Calculated properties

With DFT (PBEsol), we obtain for CsNa2PO4 [No. 121] an elastic constant C33 of 64.94 GPa, an elastic constant C44 of 18.95 GPa, a Poisson's ratio (Hill average) of 0.298, a longitudinal speed of sound in a polycrystal of 4.647 km/s, a transverse speed of sound in a polycrystal of 2.493 km/s and an elastic Debye temperature of 332.1 K.
With r2SCAN meta-GGA, we obtain for TlLiZnS2 [No. 119] a bulk modulus of 39 GPa.
Calculations on Pd3Se2 [No. 155] with r2SCAN meta-GGA yield a lattice constant a of 6.457 Å, a lattice constant c of 7.852 Å, a density of 8.384 g/cm³ and a mean distance to the nearest neighbour of 2.544 Å.
Calculations on TaNbN2 [Pmm2] (Pmm2 order with 33% unlike pairs) with DFT (PBEsol) yield a volume of 11 Å³ per atom.
Calculations on RhNiZnGa [No. 216] (+3.6% equibiaxial strain in (110)) with HSE06 hybrid DFT yield a density of states within about 0.2 eV of the Fermi level of 0.292 states/eV per atom, a mean Fermi velocity of 7.125 10⁵ m/s, an energy relative to the unstrained cell of 22.47 meV/atom and a mean in-plane stress, positive in tension of 7.332 GPa.
With SevenNet-0 (machine-learned potential), we obtain for Cs2USe4 [I4/mmm] a bulk modulus of 23 GPa.
Calculations on CoNi5 [No. 10] with PBEsol+SOC yield a density of states within about 0.2 eV of the Fermi level of 1.383 states/eV per atom, a largest spin moment on one atom of 1.688 μB and a largest orbital moment on one atom, in size of 0.071 μB.
With DFT (PBEsol), we obtain for AgC2N3 [No. 62] (at 2 GPa) a volume of 13 Å³ per atom. In the lab, AgC2N3 (Pnma) at ambient pressure shows a volume of 14.53 Å³/atom (diffraction).
With DFT (PBEsol), we obtain for MnPd3Zn4 [No. 123] (-2% equibiaxial strain in (001)) a net moment of 0.3 μB per atom.
Calculations on ScInO3 [No. 194] with DFT (PBEsol) yield a lattice constant a of 3.431 Å, a lattice constant c of 12.54 Å, a density of 5.399 g/cm³ and a mean distance to the nearest neighbour of 2.082 Å.
With PBEsol+DMFT, we obtain for Mn2FeGa3 [No. 123] a largest lasting moment of a d shell in the paramagnet of 2.752 μB and a largest instantaneous moment of a d shell of 3.107 μB.
With DFT-LDA, we obtain for Cs3RbCl4 [Im-3m] a hole mass (harmonic mean over directions) of 1.057 m_e.
Calculations on Cs2UO4 [No. 139] with r²SCAN+D3(BJ) yield a static permittivity of 12.
Calculations on Sn3GaN [Cmcm] with r2SCAN meta-GGA yield a density of states within about 0.2 eV of the Fermi level of 0.365 states/eV per atom.
Calculations on MnCoB2 [Pmc21] (at 8 GPa) with DFT (PBEsol) yield a volume of 8 Å³ per atom.
With LAK, we obtain for In3AlNSb3 [P3m1] (on the lattice of In3AlNAs3) a density of states within about 0.2 eV of the Fermi level of 0.108 states/eV per atom.
Calculations on TaAs [Fm-3m] with optB88-vdW yield an elastic constant C44 of 15.69 GPa and a Poisson's ratio (Hill average) of 0.360.
Calculations on SrCu2GeS4 [No. 121] with HSE06 hybrid DFT yield an energy of formation of -0.9 eV per atom.
With DFT (PBEsol), we obtain for FeSi2 [Cmce] (-1% biaxial strain in the (010) plane) a volume of 12 Å³ per atom. In experiments on unstrained FeSi2 (Cmce), the volume is 12.54 Å³/atom (diffraction).
Calculations on CaLaAgSSe2 [No. 63] with PET-MAD-S 1.6 (machine-learned potential) (remark: without LO-TO splitting) yield a top optical phonon of 234 cm⁻¹.
With DFT (PBEsol), we obtain for CoNiCu3 [Imm2] (at 20 GPa) a net moment of 0.3 μB per atom.
Calculations on PbMn2Cl6 [No. 162] with PET-OMat-S (machine-learned potential) yield an elastic constant C44 of 15.53 GPa, a Poisson's ratio (Hill average) of 0.337, a longitudinal speed of sound in a polycrystal of 3.702 km/s, a transverse speed of sound in a polycrystal of 1.838 km/s and an elastic Debye temperature of 206.6 K.
With r2SCAN meta-GGA, we obtain for Sc4CuSeS2 [No. 10] (at the lattice parameters of Y4CuSeS2) a density of states within about 0.2 eV of the Fermi level of 0.680 states/eV per atom.
Calculations on ordered CoGa0.8Al0.2 [No. 123] (+0.75% axial strain in the [110] direction) with r²SCAN+rVV10 (remark: doubtful: the average over energy may be far from the value at the Fermi level itself, and can even change the other way) yield a density of states within about 0.2 eV of the Fermi level of 0.548 states/eV per atom.
With r2SCAN meta-GGA, we obtain for BaCaRuBO6 [No. 216] (remark: not the ground state) a largest spin moment on one atom of 1.612 μB.
With DFT (PBEsol), we obtain for SrHfPb2O6 [P4mm] a mean electron mass of 0.25 electron masses.
Calculations on LiIr2AgO6 [No. 146] with DFT (PBEsol) yield an energy of formation of -0.8 eV per atom.
Calculations on Cr4BC [No. 97] (+1.6% equibiaxial strain in (001)) with DFT-LDA yield a density of states within about 0.2 eV of the Fermi level of 0.888 states/eV per atom.
With SevenNet-0 (machine-learned potential), we obtain for W6CoPtNi4 [Amm2] (-1.5% biaxial strain in the (100) plane) a volume of 14 Å³ per atom.
With PBEsol+SOC, we obtain for RuPdCo [P3m1] a net moment of 0.6 μB per atom.
Calculations on ScPS2Se2 [No. 1] with HSE06 hybrid DFT yield an energy of formation of -0.9 eV per atom.
With HSE06 hybrid DFT, we obtain for Mg2SnSiN4 [No. 82] (-3% equibiaxial strain in (001)) a calculated band gap of 3.6 eV.